Calculated properties

compound; symmetry; case; theory; remark; result; observed
In₂AlBSb₄; Pmm2; Ga at the B position, 1 of 4 replaced; GGA-PBEsol; -; substitution energy -2.04 eV; -
CoRh4; I4/m; -; HSE06 hybrid DFT; -; average volume per atom 13.5 Å^3/atom; -
CsKO; C2/m; neutral native K interstitial, supercell of 36 atoms; HSE06 hybrid DFT; -; "calculated HOMO-LUMO energy gap ΔEHL 0.179 eV; largest local magnetic moment (spin contribution) 0.020 μ_B"; -
Hf3S2SeTe3; Cm; neutral Hf vacancy (next to 3 S, 2 Se and 1 Te), 27-atom cell; HSE06+D3(BJ); doubtful: the cell, or its vacuum, may be too small for this result; electronic DOS in a window of about ±0.4 eV centered on the Fermi energy 0.010 states/eV per atom; -
CaPtSiGe2; I4mm; -; PET-MAD-S 1.6 (machine-learned potential); without LO-TO splitting; maximum zone-center phonon frequency (no LO-TO splitting) 358 cm^-1; -
monoclinic ZrO₂; P2₁/c; Mo at the Zr position, 1 of 8 replaced; DFT-LDA; -; "net spin magnetization integrated over the cell 0.000 μ_B; largest local magnetic moment (spin contribution) 0.000 μ_B"; -
Ti₂RhNiSb₂(112̄0) surface; R3m; slab thickness = 8.4 Å; r2SCAN meta-GGA; -; conduction band minimum below the vacuum level 4.22 eV; -
ordered Sn₀.₂₅Ge₀.₇₅; P2/m; -; GGA-PBEsol; -; formation energy from the elements 0.05 eV atom⁻¹; -
ordered Cd₀.₈Hg₀.₂Te; I4̄m2; -; GGA-PBEsol; -; average volume per atom 34.2 Å^3/atom; -
tungstenite (WS₂); P6₃/mmc; -; GFN1-xTB (tight binding); doubtful; hole effective mass (harmonic mean over directions) 0.944 m_0; WS2 (single layer, P63/mmc): hole mass 0.39 m_e (monolayer, film, 300 K, parabolic fit of ARPES bands)
Ga3Al4P4As3; R3m; neutral As-on-Ga antisite (site 1 of 3), 42-atom cell; r2SCAN meta-GGA; -; "average outward relaxation of the first-neighbor shell around the defect 0.136 angstrom; maximum change in position of a host atom 0.143 angstrom"; -
SrMg₈Zn₄; C2/m; neutral Mg-site vacancy (12-fold site), supercell of 26 atoms; HSE06 hybrid DFT; -; electronic DOS in a window of about ±0.4 eV centered on the Fermi energy 0.347 states/eV per atom; -
Ba₆Ni₅O₁₅; R32; Co at the Ni position (site 2 of 3), 1 of 5 replaced; r2SCAN meta-GGA; -; substitution energy -0.45 eV; -
NiAu; P4/nmm; (100) surface, 11.3 Å film; HSE06 hybrid DFT; doubtful: it includes the strain energy of another functional's geometry; surface energy γ 0.94 J/m^2; -
ZrTeS4; C2/m; sheet, 2 layers; HSE06+D3; -; calculated Eg^dir 1.681 eV; -
InPd4Sb3; Imm2; -; GGA-PBEsol; -; formation energy from the elements -0.47 eV atom⁻¹; -